Q: What does PBEsol give for NbMo2In9 (Fmmm)?
A: The cell volume per atom is 20 Å³/atom.

Task: estimate the SG4 result for Ag$_{2}$InO$_{4}$ (I4$_{1}$/a).
Answer: cell volume per atom 12 Å³/atom

Task: estimate the HISS result for Ca6HfO8 (Fm-3m).
Answer: cell volume per atom 14 Å³/atom

Q: What does r2SCAN give for HfTi$_{2}$N$_{2}$ (Immm)?
A: The cell volume per atom is 12 Å³/atom.

Q: What does PET-OMat-S (machine-learned potential) give for AuCu$_{7}$ (Fm-3m)?
A: The cell volume per atom is 13 Å³/atom.

Q: What does PBEsol+SOC give for cubic CsHgCl$_{3}$?
A: The cell volume per atom is 29 Å³/atom.
As measured, it has a volume of 32.20 Å³/atom (diffraction).

Task: estimate the LDA result for AuGaSn (F-43m).
Answer: cell volume per atom 21 Å³/atom

Task: estimate the PBEsol result for CuGaBr4 (I-4) (remark: doubtful: two programs disagree under PBEsol).
Answer: cell volume per atom 29 Å³/atom

Task: estimate the MACE-MPA-0 (machine-learned potential) result for BaSrZr$_{2}$O$_{6}$ (I-42m).
Answer: cell volume per atom 15 Å³/atom

Task: estimate the PBEsol result for Sn$_{2}$Si$_{3}$Ge$_{3}$ (Pm).
Answer: cell volume per atom 24 Å³/atom

Q: What does PBEsol give for Mg$_{2}$PbSiSb$_{4}$ (I-4) (+1.6% (001) biaxial strain)?
A: The cell volume per atom is 33 Å³/atom.

Q: What does PBEsol give for CsCu$_{2}$BiCl$_{6}$ (R-3) (uniaxially strained by -1% along [0001])?
A: The cell volume per atom is 32 Å³/atom.

Q: What does SevenNet-l3i5 (machine-learned potential) give for Zr4TeSe3 (I4mm)?
A: The cell volume per atom is 24 Å³/atom.

Q: What does PET-MAD-S 1.6 (machine-learned potential) give for AgPtSb (F-43m)?
A: The cell volume per atom is 21 Å³/atom.

Q: What does HSE06 give for CoAu$_{2}$CuSn$_{2}$ (Immm) (remark: not the ground state; doubtful)?
A: The cell volume per atom is 18 Å³/atom.

Task: estimate the r2SCAN result for Fe5Ru (Cmmm).
Answer: cell volume per atom 12 Å³/atom

Task: estimate the r2SCAN result for Be$_{2}$SnZn$_{2}$Te$_{5}$ (Imm2).
Answer: cell volume per atom 28 Å³/atom

Q: What does PBEsol give for HfCu$_{4}$Pt (F-43m)?
A: The cell volume per atom is 13 Å³/atom.

Q: What does PET-OMAD-S (machine-learned potential) give for IrCuIn$_{4}$ (P4/mmm)?
A: The cell volume per atom is 21 Å³/atom.

Q: What does GFN1-xTB (tight binding) give for InAl$_{3}$As$_{3}$Bi (P3m1)?
A: The cell volume per atom is 26 Å³/atom.

Task: estimate the HSE06 result for BaCaZn$_{2}$Sn$_{2}$ (P-3m1).
Answer: cell volume per atom 28 Å³/atom

Task: estimate the PBEsol result for Ba$_{3}$SiO (Imma).
Answer: cell volume per atom 30 Å³/atom

Task: estimate the PBEsol result for MgAg$_{2}$SnTe$_{4}$ (I-42m).
Answer: cell volume per atom 33 Å³/atom

Task: estimate the BLYP+D3(BJ) result for Ba$_{2}$MgS$_{2}$Br$_{2}$ (I4/mmm).
Answer: cell volume per atom 29 Å³/atom

Q: What does r2SCAN give for Ba$_{3}$Hf$_{2}$PbO$_{9}$ (P-3m1)?
A: The cell volume per atom is 15 Å³/atom.

Q: What does PBEsol+D3 give for MgSn5 (P-6m2)?
A: The cell volume per atom is 25 Å³/atom.

Task: estimate the PET-OMAD-S (machine-learned potential) result for Sc$_{3}$Rh$_{2}$In$_{3}$ (P-62m).
Answer: cell volume per atom 19 Å³/atom

Q: What does HSE06 give for CsLaS$_{2}$ (R-3m)?
A: The cell volume per atom is 33 Å³/atom.

Q: What does PBEsol give for BaNiO₃ (P6₃mc) (+0.8% uniaxial strain along [1-100])?
A: The cell volume per atom is 13 Å³/atom.
Experiment gives unstrained BaNiO3 (P63mc) a volume of 13.20 Å³/atom (diffraction).

Task: estimate the HSE06 result for HfAs (R3m).
Answer: cell volume per atom 20 Å³/atom

Q: What does LDA give for HgGaSTe (P-3m1)?
A: The cell volume per atom is 24 Å³/atom.

Task: estimate the PBEsol result for LaCuIn$_{2}$Si (Imm2).
Answer: cell volume per atom 21 Å³/atom